First-principles data

| formula | symmetry | system | method | cell volume per atom [A^3/atom] | expt. |
|---|---|---|---|---|---|
| zinc-blende Sn0.5Ge0.5 | - | - | LDA | 27.6 | - |
| MgZn5O6 | P3m1 | +1% biaxial strain in the (0001) plane | rigid-ion Morse (force field) | 11.8 | - |
| zirconium disulphide (ZrS2) | P-3m1, no. 164 | - | r²SCAN+rVV10 | 22.8 | - |
| hcp columbium | P63/mmc, no. 194 | - | PBE | 18.8 | Nb (Im-3m): volume = 18.56 Å³/atom (diffraction) |
| HgSn4S5 | I4/mmm, no. 139 | - | PBEsol | 22.9 | - |
| Pb2Ge5Si5 | P3m1 | - | r2SCAN | 24.2 | - |
| rock-salt SrTe | Fm-3m | - | PET-OMAD-S (machine-learned potential) | 36.1 | - |
| HfZrC2 | P4/mmm | - | PET-OMat-S (machine-learned potential) | 12.8 | - |
| CaOsO3 | I4/mcm, no. 140 | uniaxial strain ∥ [110]: +2.25% | PBE | 12.2 | - |
| Sr2CaRu3O9 | P4/mmm, no. 123 | - | SevenNet-l3i5 (machine-learned potential) | 12.5 | - |
| GeSb2Te4 | I-4m2 | - | PBEsol | 31.9 | - |
| CaCo2Ge2O8 | Cc, no. 9 | - | PBE+U | 14.6 | - |
| MnTi3O7 | P21/m, no. 11 | - | PBE+U | 12.0 | - |
| double perovskite cesium sodium indium chloride | - | (001) biaxial strain, ε = +0.8% | optB88-vdW | 29.8 | - |
| Mg2SnGeO6 | R3, no. 146 | - | rigid-ion Morse (force field) | 10.4 | - |
| NbW2 | I4/mmm, no. 139 | (001) biaxial strain, ε = +1.6% | PET-MAD-S 1.6 (machine-learned potential) | 16.9 | - |